Computed values

compound & space group & method & result & lab value \\
\hline
In$_3$Al$_2$PAs$_4$ & #160 & HSE06 & theoretical minimum direct band gap 1.223 eV; directionally averaged hole effective mass (harmonic mean) 0.178 mₑ & - \\
Ti$_4$CoNi$_7$ & #10 & PBEsol & density of states within about 0.4 eV of the Fermi energy 1.305 states/eV per atom; shear modulus (VRH average) 105.6 GPa; polycrystalline Young's modulus (Hill) 270.9 GPa; ω$_{max}$(Γ) of the simulation cell 419.2 cm-1; Poisson's ratio from the Hill-averaged bulk and shear moduli 0.283; v$_L$ (polycrystal) 6.774 km/s & - \\
LuTi2InC & P4/mmm & SCAN & theoretical band gap 0.00 eV & - \\
2H-silver aluminum oxide & - & GW (G0W0@PBE) & theoretical band gap 2.80 eV & AgAlO2 (Pna21): band gap 2.83 eV \\